Calculated properties

Task: estimate the PBE result for a 2D sheet of Hf3TiSe8 (+1% in-plane uniaxial strain perpendicular to the shortest lattice vector, other dimensions fixed).
Answer: mean nearest-neighbour distance 2.640 Å, vertical height h between the lowest and highest atoms 3.179 Å, shortest Hf–neighbor distance in the first coordination shell 2.686 Å and maximum first-shell Hf–neighbour separation r_max 2.694 Å

Task: estimate the rev-vdW-DF2 result for Ti4SSe7 (P3m1).
Answer: near-Fermi-level density of states (DOS, window half-width ≈ 0.4 eV) 0.325 states/eV per atom

Q: What does LDA give for HgZn3S4 (P3m1)?
A: The average electron effective mass is 0.11 m₀.

Task: estimate the PBEsol result for Ge2SeTe (P3m1).
Answer: lattice parameter a 4.041 Å, unit cell dimension c 20.26 Å, crystallographic density Dx 6.116 g/cm^3, mean nearest-neighbour distance 2.749 Å, shortest Te–neighbor distance in the first coordination shell 2.811 Å and maximum first-shell Te–neighbour separation r_max 3.085 Å

Task: estimate the SevenNet-l3i5 (machine-learned potential) result for Sr2TaSnO6 (P4/mmm).
Answer: cell volume per atom 14.0 Å³/atom

Q: What does r2SCAN+D3(BJ) give for Pt2TeSe3 (P2/m) (+2% biaxial strain in the (001) plane)?
A: The maximum first-shell Pt–neighbour separation r_max is 2.663 Å and the strain perpendicular to the (001) plane is -3.826 %.

Task: estimate the PBE result for TiCoNiAg (P4mm).
Answer: cell volume per atom 13.6 Å³/atom

Experiment gives SiO2 (rutile (stishovite), P42/mnm) a highest zone-centre phonon of 967 cm⁻¹ (Raman scattering).
Q: What does PET-OMAD-S+D3(BJ) (machine-learned potential) give for β-cristobalite SiO2 (Fd-3m) (remark: without LO-TO splitting)?
A: The top zone-centre optical mode is 1188 cm⁻¹.